DFT results

formula	space group	case	theory	remark	calculated band gap [eV]	measured
MgZn3O4	P-4m2	+2% biaxial strain in the (001) plane	N12-SX	-	3.0	MgZn3O4 (alloy, P63mc): band gap 3.83 eV (film, optical absorption)
MnRuAuAl	F-43m	-	mBEEF	-	0.0	-
Pt2KAs2	No. 139	cell parameters taken from KCo2As2	r²SCAN+rVV10	-	0.0	-
Sn3S4Se2	Cm	-	HSE06+D3(BJ)	-	1.8	-
Ga2SbSe	No. 12	-	HISS	-	0.0	-
beta-AlCo	-	strained +1.2% in shear between [110] and [001]	HISS	-	0.0	unstrained AlCo (Pm-3m): band gap 0 eV (metallic, no gap)
SnCd4Se5	No. 139	-2% [110] uniaxial strain	GGA-PBEsol	-	0.0	-
GaAlN2	P-4m2	at 5 GPa	M05	-	5.3	-
SnSi6C2Ge5	No. 160	-	GFN1-xTB (tight binding)	-	0.0	-
IrNaTl2F6	No. 225	-	MN15-L	-	2.3	-
Ba2CdS3	Immm	-	HSE	-	2.6	-
tetragonal SrHfO3	I4/mcm	+1.5% biaxial strain in the (110) plane	LDA	-	3.9	unstrained SrHfO3 (cubic perovskite, Pm-3m): band gap 6.1 eV
Hf3TeSe8	No. 166	-	HSE12	-	1.8	-
Ca2BiI	R-3m	-	MS2	-	1.1	-
Zn2CdMgO4	No. 119	+2% equibiaxial strain in (001)	PBEsol+D3(BJ)	-	0.3	-
CaCu2SiS2Se2	Fmm2	-	HSE	-	2.5	-
HgNi2Sc3	No. 123	-	rMS-RPBEl	-	0.0	-
TlMgRbF4	No. 107	+1.2% equibiaxial strain in (001)	GGA-PBEsol	-	4.2	-
GaPTe3Se	P1	-	GGA-PBEsol	-	0.0	-
InP	No. 136	-	LDA	-	0.8	InP (F-43m): band gap 1.34 eV (298 K)
AlSiCN	P3m1	-3% biaxial strain in the (11-20) plane	HSE12s	-	4.2	-
Sn3ZrS7Se	No. 160	-	HSE	-	1.4	-
BiOsBa2O6	No. 148	P = 6 GPa	HISS	not the ground state	2.6	-
GaPt2Ti	No. 194	-	r²SCAN+SOC	-	0.0	-
YHfB4	P6/mmm	-	LDA (VWN)	-	0.0	-
CaTi2O5	Pmmn	-	evGW@r²SCAN	-	6.6	-
Bi2Au2O2SSe	No. 99	-	HISS+SOC	-	0.8	-
Al4GaP4As	No. 160	cell parameters taken from GaAl4P4Sb	r²SCAN	-	1.8	-
atokite (SnPd3)	-	+3% (110) biaxial strain, out-of-plane dimension fixed	HISS	-	0.0	-
InBaBO3F2	No. 176	-	rev-vdW-DF2	-	3.8	-
Al5TaTi2	No. 25	-	MS-B86bl	-	0.0	-
VKBr5Cl	No. 44	-	r²SCANh	-	1.3	-